Calculated properties

compound & space group & method & formation energy per atom [eV atom⁻¹] & experiment \\
\hline
Na2CdSnS4 & C2, No. 5 & r2SCAN0 & -1.00 & - \\
HfAu3 & Pmmn, No. 59 & vdW-DF-cx & -0.53 & - \\
EuVO4 & I4_1/amd, No. 141 & LDA & -3.05 & - \\
NdVO4 & I41/amd & HSE06 & -3.12 & - \\
HgCdSBr & Cmmm, No. 65 & PBE0 & -0.32 & - \\
A15 Nb3Pb & - & r2SCAN+D4 & 0.02 & formation enthalpy -41.6 kJ/mol, or -0.1078 eV/atom (high-temperature direct synthesis calorimetry) \\
CsGdHgSe3 & Cmcm, No. 63 & B3LYP & -1.39 & - \\
δ-Ni2Si & - & r2SCAN0 & -0.47 & formation enthalpy -141 kJ/mol, or -0.486 eV/atom (thermochemical value of Oelsen and Samson-Himmelstjerna) \\
β-GaS & - & r2SCAN+D3 & -0.78 & formation enthalpy -194.1 kJ/mol (298 K) \\
CoTa2O6 & P42/mnm & r2SCAN+rVV10 & -2.73 & - \\
bixbyite In2O3 & - & HSE06 & -1.63 & formation enthalpy -926 kJ/mol, or -1.92 eV/atom (bixbyite) \\
L21 Pd2TiIn & - & rVV10 & -0.53 & - \\
tetragonal CsPb2Br5 & - & HSE06+D3 & -1.28 & - \\
CaAl2Si2O7(OH)2·H2O & Cmcm & SCAN & -2.60 & formation enthalpy -1165.2 kcal/mol for CaAl2Si2O8(H2O)2 (lawsonite, 298 K) \\
chalcopyrite CuGaTe2 & - & BLYP & -0.34 & formation enthalpy -168.2 kJ/mol \\
Bi2Ge3O9 & P6_3/m, No. 176 & r2SCAN, corrected for spin-orbit coupling & -1.58 & - \\
BaGd2CuO5 & Pnma, No. 62 & HSE06+D3 & -2.86 & - \\
orthorhombic LaScO3 & Pnma & BEEF-vdW & -3.58 & - \\
skutterudite IrSb3 & - & vdW-DF2 & -0.20 & formation enthalpy -182 kJ/mol, or -0.4716 eV/atom (powder, high-temperature direct synthesis calorimetry) \\
IrGe & Pnma, No. 62 & rev-vdW-DF2 & -0.28 & formation enthalpy -66.2 kJ/mol (by direct synthesis calorimetry) \\
TiOCl & Pmmn & PBEsol & -2.42 & formation enthalpy -761.5 kJ/mol, or -2.631 eV/atom (FeOCl type, 298 K) \\
KBO2 & R-3c & HSE06 & -2.37 & formation enthalpy -994.96 kJ/mol (298 K) \\
PrB6 & Pm-3m, No. 221 & r2SCAN+D4 & -0.56 & - \\
α-BiB3O6 & C2, No. 5 & revPBE+D3 & -2.07 & - \\
farringtonite Mg3(PO4)2 & P2_1/c, No. 14 & r2SCANh & -2.88 & formation enthalpy -3780.7 kJ/mol, or -3.0141 eV/atom (farringtonite, 298 K) \\
cubic perovskite CsSnCl3 & - & r2SCAN & -1.64 & - \\
tetragonal U3Si & - & r2SCAN+D3 & -0.25 & formation enthalpy -22 kcal/mol, or -0.239 eV/atom (298 K) \\
α-Ta2C & P-3m1 & r2SCAN & -0.69 & formation enthalpy -51 kcal/mol (298 K) \\
A15 Nb3Sn & Pm-3n, No. 223 & BEEF-vdW & -0.15 & NbSn0.3333 (alloy, Pm-3n): formation enthalpy -21.59 kJ/mol (298 K, Knudsen effusion mass spectrometry at high temperature) \\
Ba3Ta2Se9 & P2_1/c, No. 14 & r2SCAN+D3 & -1.51 & - \\
rhombohedral KIO3 & - & LDA & -1.20 & KIO3 (P1): formation enthalpy -508.2 kJ/mol (298 K) \\
tetragonal CsAuBr3 perovskite & - & PBEsol & -0.89 & - \\